DFT results

We ran r2SCAN on Ni2TiGe [Fm-3m] and found that its ΔEf is -0.50 eV per atom. We ran r2SCAN on Be4Ru4La [P42/n] and found that its ΔEf is -0.16 eV per atom. We ran r2SCAN on Ag14Mn3Cs2 [R-3m] and found that its ΔEf is 0.14 eV per atom. We ran r2SCAN on Li2MoO4 [I4/mmm] and found that its ΔEf is -2.16 eV per atom. As measured, Li2MoO4 (R-3) has a formation enthalpy of -1520 kJ/mol (298.15 K, National Bureau of Standards evaluation of thermochemical measurements). When MnSr3O4 [Fmmm] is calculated with r2SCAN+U, the ΔEf is -2.70 eV per atom. When ReBa2NaO6 [C2/m] is calculated with PBE, the ΔEf is -2.32 eV per atom. We ran PBE on Cs2SnTe3 [Cmcm] and found that its ΔEf is -0.69 eV per atom. We ran r2SCAN on Ag2HgS2 [P21/c] and found that its ΔEf is -0.14 eV per atom. When Cu2Mn2Th [I4/mmm] is calculated with r2SCAN, the ΔEf is -0.06 eV per atom. We ran LDA on Bi2CoY6 [P-62m] and found that its ΔEf is -0.55 eV per atom. When ZnNa2SiS4 [Pmn21] is calculated with r2SCAN+rVV10, the ΔEf is -1.07 eV per atom. When RbBS3 [P21/c] is calculated with PBE, the ΔEf is -0.72 eV per atom. When YCo3Ni2 [Cmmm] is calculated with r2SCAN, the ΔEf is -0.14 eV per atom. When BePt2 [Cmcm] is calculated with r2SCAN, the ΔEf is -0.55 eV per atom. When Al3La2I12Cl3 [R32] is calculated with r2SCAN, the ΔEf is -1.36 eV per atom. We ran r2SCAN on GaBa3S4Cl [I4/mcm] and found that its ΔEf is -2.16 eV per atom.